DFT results

Crystal; Symmetry; System; Method; Remark; Bulk modulus [GPa]; expt.
rocksalt titanium mononitride; Fm-3m, no. 225; -; PBE; -; 277; bulk modulus = 292 GPa
Li2VNbO6; R-3, no. 148; -; PET-OMAD-S (machine-learned potential); -; 144; -
ordered CGe0.6Si0.4; Cm, no. 8; -; GFN1-xTB (tight binding); -; 171; -
Ba2PtCdC6; Fm-3m; -; MACE-MPA-0 (machine-learned potential); -; 63; -
TiAg3; Pm-3m, no. 221; -; PBEsol; doubtful; 113; -
In2Ga2AlN5; R-3m; -; MACE-MPA-0 (machine-learned potential); -; 200; -
WMoO6; P4/mmm; -; PET-OMat-S (machine-learned potential); -; 206; -
MnCoFe6; R-3m, no. 166; -; MACE-MPA-0 (machine-learned potential); -; 173; -
dipotassium hexachlorotungstate (K2WCl6); Fm-3m, no. 225; -; PBE; -; 13; -
HfVMo2; P2/m, no. 10; -; r2SCAN; -; 192; -
L12 ScPt3; -; -; r2SCAN; -; 220; -
elemental silicon-III; -; -; MACE-MPA-0 (machine-learned potential); -; 67; bulk modulus = 117 GPa (Si-III (bc8), pressure derivative fixed at 5, compression)
Mo2CoNiSi8; P2/m; -; PET-OMat-S (machine-learned potential); -; 156; -
Ta2NbN3; P-3m1; -; PET-OMat-S (machine-learned potential); -; 317; -
Ba2ZrPbO6; P4/mmm, no. 123; -; PBE; -; 124; -
Cr2CN; P4/mmm, no. 123; -; SevenNet-l3i5 (machine-learned potential); not the ground state; 282; -
BaSrNiSbO6; F-43m; -; MACE-MPA-0 (machine-learned potential); -; 113; -
La2Ag4MgIn; P4/mmm, no. 123; -; PET-MAD-S 1.6 (machine-learned potential); -; 61; -
lead metastannate (PbSnO3); Cmcm, no. 63; using the PbGeO3 cell parameters; MACE-MPA-0+D3(BJ) (machine-learned potential); -; 202; -
diamond-cubic germanium; Fd-3m, no. 227; -; PBE; -; 61; bulk modulus = 75 GPa (diamond, single crystal, adiabatic)
YInGaAs3; C2/m, no. 12; -; PET-OMat-S (machine-learned potential); -; 60; -
ordered CdS0.5Te0.5; R3m, no. 160; -; PBE; -; 41; -
wurtzite aluminium nitride; -; -; PET-MAD-S 1.6 (machine-learned potential); -; 193; bulk modulus = 210 GPa (wurtzite, 300 K, adiabatic, derived from single-crystal stiffnesses)
CdHg2Te3; P3m1, no. 156; -; Stillinger-Weber (force field); -; 42; -
HfSi5N8; Pm, no. 6; -; GFN1-xTB (tight binding); -; 163; -
In2GaAlO6; R3, no. 146; -; PBE; -; 162; -
BZO (BaZrO3); Pm-3m, no. 221; using the BaMoO3 cell parameters; PBE; -; 245; -
V6Cu2CO; P4/mmm; -; MACE-MPA-0 (machine-learned potential); -; 115; -
BaAl2ZrO6; P4/mmm, no. 123; -; MACE-MPA-0 (machine-learned potential); -; 175; -
Ti3MoAl8; Imm2, no. 44; -; MACE-MPA-0 (machine-learned potential); -; 131; -
BiRuO3; R3c, no. 161; -; MACE-MPA-0 (machine-learned potential); -; 123; -
rock-salt SnSe; Fm-3m; -; PBEsol; -; 55; SnSe (Pnma): bulk modulus = 31 GPa (isothermal)